DFT results

ordered Ta0.2Nb0.8N in Amm2, +1.6% isotropic strain within the (010) plane by PBEsol => volume 10.9 Å³/atom
BaCaAsI in Pmm2 by PET-OMat-S (machine-learned potential) => lowest optical phonon at the zone centre (negative if imaginary) 24.16 cm⁻¹
ordered Ca0.5Sr0.5HfO3 in P4/mmm, under 5 GPa by HSE06@PBE => computed smallest direct gap 5.924 eV
SnGeO4 in Pmn21, +2% uniaxial strain along [100], other dimensions held by PBE0@PBE => computed smallest direct gap 3.202 eV
AuSn2 in I4/mmm by PET-OMat-S (machine-learned potential) => formation energy -0.07 eV/atom [measured: AuSn2 (Pbca): formation enthalpy -42.5 kJ/mol (by solution calorimetry)]
alpha-magnesium sulfate by PBE => longest distance from O to its first shell of neighbours 1.512 Å
K2AuF5 in Cmcm by revPBE+D3(BJ) (remark: doubtful: it includes the strain energy of another functional's geometry) => formation energy -1.87 eV/atom
zinc-blende Si0.5Ge0.5 in F-43m by PBEsol => volume 21.2 Å³/atom
NbWS2Se2, 2D sheet by PBEsol (remark: doubtful) => work function 5.45 eV
Ba8Sb4OH2 in I4/mmm by HSE03 => computed band gap 0.96 eV
Ba2LuNbO6 in Fm-3m by r2SCAN => computed smallest direct gap 3.434 eV
ordered Hf0.25Zr0.25Ti0.5O2 in Pmm2, under 2.5 GPa by MACE-MPA-0+D3(BJ) (machine-learned potential) => volume 10.4 Å³/atom